Simulation summary

* Ag2ZnSiSe4 (1 0 0) (space group I-4, #82), film 9.0 angstroms in thickness: optB88-vdW VBM depth below vacuum 5.68 eV
* P2S3 (space group P-1, #2), sheet, 2-layer: PBE0@PBE VBM depth below vacuum 6.44 eV
* BiVO4 (1 0 0) (space group P4/nbm, #125), film 5.6 angstroms in thickness: r²SCAN+rVV10 VBM depth below vacuum 7.83 eV
* epsilon-InSe (space group P-6m2), sheet, 2 layers: LDA VBM depth below vacuum 5.85 eV
* MoSTe (space group P-3m1, #164), sheet, thickness 1 layer: LDA (remark: doubtful) VBM depth below vacuum 4.73 eV
* Sb2Se3 (space group Pnma), sheet, 2 layers: LDA VBM depth below vacuum 5.21 eV [expt.: Sb2Se3 (orthorhombic, Pbnm setting, Pnma): ionisation energy = 5.13 eV ((100) face, XPS valence band edge and secondary electron cut-off)]
* Mo2STe3 (space group Pmc21), sheet, 1 layer: rev-vdW-DF2 (remark: doubtful) VBM depth below vacuum 4.92 eV
* LiCoPO4 (1 0 0) (space group I-4, #82), film 9.5 angstroms in thickness: WC VBM depth below vacuum 5.50 eV
* scheelite-type RbTcO4 (0 0 1), film 6.5 angstroms in thickness: PBE VBM depth below vacuum 7.09 eV
* wurtzite GaN (space group P63mc), (10-10) surface, 5.6 Å film: HSE06@PBE VBM depth below vacuum 6.58 eV [expt.: GaN (P63mc): ionisation energy = 7.5 eV (p-type; sum of electron affinity and band gap)]
* AlN (space group F-43m), (110) surface, 4.7 Å film: r²SCAN+D3(BJ) VBM depth below vacuum 5.37 eV [expt.: AlN (P63mc): ionisation energy = 9.5 eV (air-exposed epitaxial film, unchanged after sputter and anneal, synchrotron ARUPS)]
* BN (space group Fmm2), sheet, 2 layers: LDA VBM depth below vacuum 6.05 eV